Computed values

SevenNet-l3i5 (machine-learned potential) predicts that the (010) surface plane of Ta3CN2 in Amm2, No. 38 (18.3 Å film) has a γ_surf of 2.5 J m-2.

GGA-PBEsol predicts that the (11-20) surface plane of Ni2AuInBi in P3m1, No. 156 (6.5 Å film) has a mean nearest-neighbour (NN) spacing of 2.585 Å, a film thickness measured between the outermost atomic centers of 4.833 Å and a minimum atomic pair distance r_min of 2.550 Å.

GGA-PBE gives the (10-10) surface plane of NaInO2 in R-3m, No. 166 (4.7 Å film) a calculated energy band gap of 0.0 eV. Measurements on bulk NaInO2 (R-3m) find a band gap of 3.9 eV (powder).

MACE-MPA-0 (machine-learned potential) predicts that Se substituting for N (next to 4 In and 2 Y) in YIn3N4 in Pm-3m (1 in 16) has a substitution energy of 1.5 eV.

LDA gives the (0001) surface plane of beta-Si3N4 (4.4 Å film) an ionization potential of 6.3 eV.

GGA-PBEsol predicts that a substitutional Cl impurity at the S site (4-fold site) in CuCrS2 in R3m, No. 160 (1 in 14) has a lattice constant a of 3.446 Å, a unit cell dimension c of 18.25 Å, an average distance from the dopant site to its 4 nearest neighbors of 2.401 Å and a ΔV/V (per-atom volumes) of -0.255 %.

GGA-PBEsol predicts that the (001) surface plane of Cu3Al2 in C2/m, No. 12 (12.9 Å film) (remark: doubtful: it includes the strain energy of another functional's geometry) has a γ_surf of 1.9 J m-2.

GGA-PBE predicts that the (100) surface of ZrO2 in Pca21 (8.0 Å film) has an ionization potential of 7.1 eV.

r²SCAN predicts that I substituting for Te in Te in P3121 (1 in 27) (remark: doubtful: it includes the strain energy of another functional's geometry) has a substitution energy of 0.3 eV.

GGA-PBEsol gives a 2D sheet of HfSe2 an EA of 5.0 eV.

HSE06@PBE predicts that the (100) surface plane of GaAl2SbAs2 in I-4m2, No. 119 (4.2 Å film) has an EA of 3.6 eV.

PBE+D3(BJ) predicts that a substitutional P impurity at the Se site in BiSbSeTe2 in R3m, No. 160 (1 in 7) has a substitution energy of 1.4 eV.

GGA-PBEsol gives Ba2Mg4PbSb3 in P-4m2, No. 115 an atomic volume of 29 A^3/atom.

r²SCAN gives TiAu2 in I4/mmm, No. 139 a net spin moment of 0.2 Bohr magnetons per atom.

revPBE gives WGeSi in I4mm, No. 107 (remark: doubtful: it includes the strain energy of another functional's geometry) a formation energy from the elements of -0.1 eV per atom.

PBE0@PBE predicts that a slab model of the (110) surface of AlAs (about 8 Å thick) has a calculated lowest direct band-gap energy E_dir of 2.935 eV.

GFN1-xTB (tight binding) predicts that MoW2S6 in Cm has a ΔE_mix vs. R3m MoS2 and R3m WS2 of -22.06 meV atom⁻¹.

HSE06@PBE predicts that a neutral Se vacancy in a sheet of GaSe (36-atom cell) (remark: doubtful: differences from other cells or methods may come from unequal k-meshes, smearings or other settings) has a calculated largest gap near EF of 1.181 eV and a calculated highest occupied to lowest unoccupied eigenvalue gap of 1.181 eV.

PBE+D3(BJ) predicts that Sb2Te3 in R-3m, No. 166 has an atomic volume of 31 A^3/atom. When it is measured, the volume is 31.97 Å³/atom (302 K, diffraction).

GGA-PBEsol predicts that a neutral Mg vacancy in ordered Mg0.75Zn0.25O in Pm-3m, No. 221 (32-atom cell) (remark: doubtful) has a total spin moment per cell of 0.444 μ_B and a maximum local spin moment of 0.032 μ_B.

GGA-PBEsol gives Ga5AlP6 in Cm a mass per unit volume of 3.854 g/cm³, a mean nearest-neighbour (NN) spacing of 2.353 Å, a lattice constant a of 14.29 Å, a unit-cell parameter b of 3.837 Å, a unit cell dimension c of 9.173 Å and a lattice parameter β (conventional cell) of 105.9 degrees.

GGA-PBEsol gives TiNbCN in P4/mmm a formation energy from the elements of -1.2 eV per atom.

WC gives neutral Ge on the Si site (site 2 of 4) in SnSi4C3Ge2 in Cm, No. 8 (30-atom cell, from the pure elements) (remark: doubtful: it includes the strain energy of another functional's geometry) a formation enthalpy of 0.3 eV.

PET-OMat-S (machine-learned potential) gives CoNiAl2O6 in R3, No. 146 a S-wave velocity of the polycrystalline material of 4.713 km s⁻¹ and a Debye temperature derived from elastic moduli of 749.2 K.